Within PBEsol, modified-fluorite ruthenium(IV) oxide is found to have a volume per atom of 9.3 Å³/atom. As measured, RuO2 (P42/mnm) has a volume of 10.46 Å³/atom (diffraction). Within PBEsol, Pd3Pt3CoAl2 (Cm) is found to have a volume per atom of 14.0 Å³/atom. Within r2SCAN, Lu5ScIrO12 (P1) is found to have a volume per atom of 12.5 Å³/atom. LiInSi2O6 clinopyroxene was studied in HSE06, where its volume per atom equals 11.3 Å³/atom. Experimentally, LiInSi2O6 (C2/c) has a volume of 11.19 Å³/atom (diffraction). Na5HCl4 (I4/mmm) was studied in SevenNet-l3i5 (machine-learned potential), where its volume per atom equals 22.1 Å³/atom. double perovskite Sr2CuOsO6 was studied in SevenNet-0 (machine-learned potential), where its volume per atom equals 12.7 Å³/atom. Within PBEsol, Sr2CaAu (Pnma) is found to have a volume per atom of 36.4 Å³/atom. Within PBEsol, CuAgCdSiS2Te2 (C2) is found to have a volume per atom of 24.1 Å³/atom. scandium monoselenide (ScSe) (P-6m2) was studied in PET-MAD-S 1.6 (machine-learned potential), where its volume per atom equals 20.6 Å³/atom. Experiment gives ScSe (Fm-3m) a volume of 20.09 Å³/atom (diffraction). Ba3PbCa4Te8 (I4/mmm) was studied in PBEsol, where its volume per atom equals 36.0 Å³/atom. TiAl3Cu12 (Fmm2) was studied in r2SCAN, where its volume per atom equals 12.2 Å³/atom. Within PBEsol, Mg2CoSn (P63/mmc) is found to have a volume per atom of 17.9 Å³/atom. Within PBEsol, LiPbTeF (P4/nmm) is found to have a volume per atom of 21.4 Å³/atom. Within MACE-MPA-0 (machine-learned potential), ScMnPb (P4/nmm) is found to have a volume per atom of 21.6 Å³/atom. Within HSE06, Zn6SnO8 (Fm-3m) is found to have a volume per atom of 10.8 Å³/atom. Pb2SBr2 (R-3m) was studied in rev-vdW-DF2 (remark: doubtful: it relaxed to a cell whose proportions differ from the given one's by over 8%), where its volume per atom equals 31.6 Å³/atom. TiGeO4 (I41/a) was studied in MACE-MPA-0 (machine-learned potential), where its volume per atom equals 9.7 Å³/atom. Rh4Co6NiRu (P-1) was studied in SevenNet-l3i5 (machine-learned potential), where its volume per atom equals 12.4 Å³/atom. HfZr7N4 (P3m1) was studied in PBEsol, where its volume per atom equals 15.9 Å³/atom. Within HSE06, NaLiZnSe2 (C2/m) is found to have a volume per atom of 22.5 Å³/atom. Ta2MoWIr6Co6 (Imm2) was studied in r2SCAN (remark: doubtful: the cells may be in different spin or electronic states, so their differences needn't come from the stated change), where its volume per atom equals 13.2 Å³/atom. Within r2SCAN, MnCo (Pmma) is found to have a volume per atom of 10.1 Å³/atom. Li2CaI4 (C2/m) was studied in SevenNet-0 (machine-learned potential), where its volume per atom equals 38.0 Å³/atom. CaLaCuGa (F-43m) was studied in r2SCAN, where its volume per atom equals 24.5 Å³/atom.